In experiments on GaAl2N3 (alloy, P63mc), the band gap is 4.87 eV (film, optical transmittance and reflectance). We ran SCAN on trigonal GaAl2N3 in P3m1, no. 156 and found that its computed max. energy gap near EF is 3.508 eV and its computed HOMO-LUMO gap is 3.508 eV.

When monoclinic NbVAs4 in Cm, no. 8 is calculated with GGA-PBE, the ΔHf is -0.46 eV/atom.

We ran GGA-PBEsol on a Sb dopant on a Sn site in tetragonal Cs2SnBrI5 in I4mm, no. 107 (1 in 4) (remark: doubtful: the moment doesn't fit the electron count, so bands are partly filled on this k-mesh) and found that its M_tot per cell is 0.737 Bohr magnetons and its maximum local spin moment is 0.088 Bohr magnetons.

We ran GGA-PBEsol on C substituting for N (next to 3 Ga and 3 In) in GaAlInN3 in P3m1 (8.33% C) and found that its computed max. energy gap near EF is 0.703 eV and its computed HOMO-LUMO gap is 0.000 eV.

As measured, CdGa2Se4 (I-4) has a volume of 25.28 Å³/atom (diffraction). We ran r²SCAN on defect chalcopyrite CdGa2Se4 in I-4 and found that its volume is 26.1 Å³ per atom.

We ran GGA-PBE on the (11-20) surface plane of rhombohedral Ge5Si2C3 in R3m, no. 160 (5.2 Å film) and found that its electronic DOS in a window of about ±0.2 eV centered on the Fermi energy is 0.301 states/eV per atom.

When the (010) surface plane of orthorhombic Sc3CoC4 in Immm, no. 71 (8.6 Å film) is calculated with GGA-PBE, the electronic DOS in a window of about ±0.2 eV centered on the Fermi energy is 0.709 states/eV per atom.

When tetragonal Ga4AlAs5 in I-4, no. 82 is calculated with GGA-PBEsol, the isotropic aggregate VP is 5.068 km s⁻¹, the polycrystalline transverse sound velocity is 2.896 km s⁻¹ and the Debye temperature ΘD from the average sound velocity is 336.9 K.